With WC, we obtain for Ni3Sb (space group No. 221) a N(E) within ~0.2 eV of EF of 0.895 states/eV per atom, an average Fermi velocity of 2.731 10⁵ m/s, a Voigt–Reuss–Hill shear modulus of 70.79 GPa, an E_VRH of 188.8 GPa, an elastic stiffness constant C11 of 273.6 GPa and an elastic stiffness constant C12 of 147.0 GPa. Calculations on Ge2RuSn3Y3 (space group No. 189) (-0.75% uniaxial strain along [1-100]) with r2SCAN meta-GGA yield a N(E) within ~0.2 eV of EF of 0.508 states/eV per atom, a strain energy of -0.696 meV per atom and a uniaxial stress (tension positive) of 0.874 GPa. With HSE06 hybrid DFT, we obtain for ScNiO3 (space group R3c) a net spin moment of 0.20 μB/atom. Calculations on RuPt4NiAl4 (space group Amm2) with HSE12s (remark: doubtful) yield a volume of 14.6 Å3/atom. Calculations on BIr (space group No. 187) with HSE06 hybrid DFT yield a N(E) within ~0.2 eV of EF of 0.288 states/eV per atom and an average Fermi velocity of 5.217 10⁵ m/s. In the lab, PbSe0.5Te0.5 (alloy, Fm-3m) shows a band gap of 0.3 eV (300 K, optical gap). With HISS, we obtain for Pb2SeTe (space group P3m1) a computed band gap of 1.57 eV. With DFT (PBEsol), we obtain for Al3CoSi2Y3 (space group No. 189) (+3% shear strain between [0001] and [1-100]) a N(E) within ~0.2 eV of EF of 0.275 states/eV per atom, a strain energy of 5.508 meV per atom and a τ_shear of 3.214 GPa. With LDA (VWN), we obtain for AuB4Hf (space group No. 191) a N(E) within ~0.2 eV of EF of 0.347 states/eV per atom. Calculations on LiMgNaSe4Zr (space group No. 10) (-1.5% uniaxial strain along [100]) with revPBE0 yield a computed Eg^dir of 2.010 eV. Calculations on Mg3La3Pt2Pd (space group P-62m) (-1% biaxial strain in the (0001) plane) with DFT (PBEsol) yield a volume of 22.7 Å3/atom. With optPBE-vdW, we obtain for Sn4SiCGe4 (space group P1) (+1% biaxial strain in the (001) plane) a strain energy of 1.647 meV per atom and a mean in-plane normal stress in the tension-positive convention of 1.109 GPa. Calculations on C3H20N4Se10 (space group No. 42) (on the lattice of C3H20N4S10) with B1WC yield a computed Eg^dir of 2.022 eV. Calculations on CuNi2Sc3 (space group No. 164) (-2.4% biaxial strain in the (0001) plane) with vdW-DF3-opt1 yield a N(E) within ~0.4 eV of EF of 0.717 states/eV per atom. Calculations on Ga7InSSe7 (space group No. 156) (at 4.5 GPa) with DFT-LDA yield an orientationally averaged effective hole mass (harmonic average) of 0.192 m_e. Calculations on LaN2Zr (space group No. 166) (+1.5% biaxial strain in the (0001) plane) with r2SCAN meta-GGA yield an a of 3.438 Å, a c of 17.46 Å, a density of 7.194 g/cc, an average nearest-neighbor distance ⟨dNN⟩ of 2.395 Å, a shortest bond length from La to its first coordination sphere of 2.619 Å and a first-shell La bond distance (max.) of 2.619 Å. Calculations on CdCo3O4 (space group No. 166) with LDA+U yield a largest local magnetic moment (spin contribution) of 2.265 μB.